DFT results

* hexagonal Ni₂In, at a pressure of 3 GPa: PET-OMat-S (machine-learned potential) volume 13.7 Å³ per atom [lab value: Ni2In (P63/mmc) at ambient pressure: volume = 13.56 Å³/atom (diffraction)]
* fcc Cu: GFN1-xTB (tight binding) volume 14.0 Å³ per atom [lab value: volume = 11.81 Å³/atom (diffraction)]
* CsGeBr₂I (space group Amm2): DFT-PBEsol lowest optical phonon at the zone centre (negative if imaginary) 19.85 cm⁻¹
* BaCdSi₂ (space group Amm2): DFT-PBEsol density of states within about 0.2 eV of the Fermi level 0.442 states/eV per atom, mean Fermi velocity 5.275 10⁵ m/s
* ordered Ge₀.₄Si₀.₆O₂ (space group C2), (001) biaxial strain, ε = +1%: HSE06@PBE computed band gap 6.24 eV
* SnSi3 (space group P3m1), -0.8% uniaxial strain along [11-20]: DFT (LDA) lowest optical phonon at the zone centre (negative if imaginary) 65.11 cm⁻¹
* ZrTa₅C₆ (space group P3̄m1), (0001) biaxial strain, ε = -2%: DFT-PBE lattice constant a 3.128 Å, lattice constant c 15.86 Å, density 13.20 g/cm³, mean distance to the nearest neighbour 2.227 Å, shortest distance from Ta to its first shell of neighbours 2.208 Å, longest distance from Ta to its first shell of neighbours 2.234 Å
* super-tetragonal BiFeO₃: DFT-PBEsol (remark: not the ground state) net magnetic moment 0.94 μB per atom [lab value: BiFeO3 (perovskite): saturation moment per atom = 0.01 μB (in a saturating field, 5 K, weak ferromagnetism of canted antiferromagnet, epitaxial film, SQUID magnetometry)]
* RuRh (space group C2), at 12 GPa: AM05 volume 12.8 Å³ per atom
* ordered CuS₀.₈Se₀.₂ (space group R3m): DFT-PBEsol density of states within about 0.2 eV of the Fermi level 0.774 states/eV per atom
* GeS, 2D slab: DFT-PBE (remark: doubtful) hole mass (harmonic mean over directions) 0.374 m_e
* ordered PbZr₀.₅Ti₀.₅O₃ (space group Imm2), shear strain of +2.25% between the [001] and [010] directions: HSE03 computed band gap 3.59 eV